Q: What does DFT-r2SCAN give for BiLi5O [F-43m]?
A: The me* is 0.08 m_e.

Q: What does DFT-PBE give for AsBrInTl [Fmmm] (-1.5% (001) biaxial strain)?
A: The density of states within about 0.2 eV of the Fermi energy is 0.171 states/eV per atom, the E(ε) − E(0) is 2.127 meV/atom and the average in-plane normal stress (+ tensile, − compressive) is -0.720 GPa.

Task: estimate the rSCAN result for an isolated sheet of InCl3 (indium trichloride).
Answer: me* 0.83 m_e

Q: What does DFT-PBE give for ordered In0.5Ga0.5AlO3 [R3] (+1.6% (0001) biaxial strain)?
A: The E(ε) − E(0) is 6.643 meV/atom and the average in-plane normal stress (+ tensile, − compressive) is 6.756 GPa.

Q: What does DFT-PBEsol give for ordered W0.75Mo0.25Si2 [C2/m] (-1.5% uniaxial deformation along [010])?
A: The density of states within about 0.4 eV of the Fermi energy is 0.130 states/eV per atom, the E(ε) − E(0) is 3.852 meV/atom and the σ (uniaxial, tension positive) is -6.041 GPa.

Q: What does MEAM (force field) give for MnFeCo2 [P2/m]?
A: The volume per atom is 11 Å^3/atom.

Q: What does DFT-PBEsol give for ordered Ta0.5Nb0.5C [P4/mmm] (+1.5% (110) biaxial strain)?
A: The lattice strain Δd/d0 of the (110) planes is -0.489 %.

Task: estimate the SCAN result for InP (indium monophosphide) [P4/mmm] (remark: doubtful).
Answer: density of states within about 0.2 eV of the Fermi energy 0.476 states/eV per atom and ⟨vF⟩ 10.80 10⁵ m/s

Q: What does DFT-PBE give for cubic caesium lead fluoride?
A: The volume per atom is 24 Å^3/atom.
Measurements on it find a volume of 21.77 Å³/atom (diffraction).

Task: estimate the B3LYP result for K3BaSe2I [P4/mmm].
Answer: computed Eg 2.0 eV

Task: estimate the DFT-PBEsol result for a sheet of PbO.
Answer: E_vac − E_VBM 4.7 eV

Q: What does DFT-PBE give for ordered Hf0.5Zr0.5O2 [P-4m2] (+1% uniaxial deformation along [001])?
A: The mean ε_trans is -0.093 %.

Q: What does DFT (LDA) give for tetragonal perovskite barium metatitanate (+3% (110) biaxial strain)?
A: The minimum optical phonon frequency ω_min at the Γ point (imaginary modes negative) is -141.4 1/cm.

Task: estimate the DFT (LDA) result for ReS2Se2Ti [P-6m2].
Answer: density of states within about 0.2 eV of the Fermi energy 0.584 states/eV per atom

Q: What does ADP (force field) give for α-zirconium [P6_3/mmc]?
A: The volume per atom is 23 Å^3/atom.
When it is measured, the volume is 23.28 Å³/atom (diffraction).

Task: estimate the revPBE result for BaCr2Bi2O [P4/mmm].
Answer: density of states within about 0.2 eV of the Fermi energy 0.655 states/eV per atom, spin polarization ratio near the Fermi energy 80.64 % and highest spin moment of any atom 2.759 Bohr magnetons

Q: What does DFT-PBE give for Y2Cl3 (diyttrium trichloride) [C2/m] (+1.2% (001) biaxial strain) (remark: doubtful)?
A: The hole eff. mass (directional harmonic avg.) is 3.485 m_e.

Task: estimate the DFT-PBEsol result for SiC (carborundum) [P3m1] (+3% uniaxial deformation along [0001]).
Answer: me* 0.35 m_e
When unstrained SiC (phase not stated) is measured, the electron mass is 0.6 m_e (mean value).

Q: What does PET-OMAD-S+D3(BJ) (machine-learned potential) give for Bi2STe2 [R-3m] (+2.4% (0001) biaxial strain) (remark: without LO-TO splitting)?
A: The top zone-centre optical mode is 195 1/cm.

Q: What does DFT-r2SCAN give for Si5Sn7 [P3m1] (remark: doubtful: it includes the strain energy of another functional's geometry)?
A: The formation energy is 0.2 eV atom⁻¹.

Task: estimate the SevenNet-l3i5 (machine-learned potential) result for Cd2O6SiTi [P4/mmm].
Answer: bulk modulus K 208 GPa

Task: estimate the vdW-DF2 result for CdI2-type magnesium diiodide.
Answer: volume per atom 36 Å^3/atom
Experiment gives MgI2 (P-3m1) a volume of 34.18 Å³/atom (150 K, diffraction).

Q: What does r2SCAN+D3(BJ) give for Mo3ReS4Se4 [Pm] (+2.4% biaxial strain in (001), no Poisson relaxation)?
A: The average nearest-neighbor distance is 2.441 Å, the minimum first-shell distance around Mo is 2.398 Å and the largest Mo–ligand distance in the first coordination shell is 2.579 Å.

Task: estimate the PBE+U result for CdF6KNi [Imma].
Answer: cell length a 7.217 Å, unit cell dimension b 7.523 Å and c-axis length 9.795 Å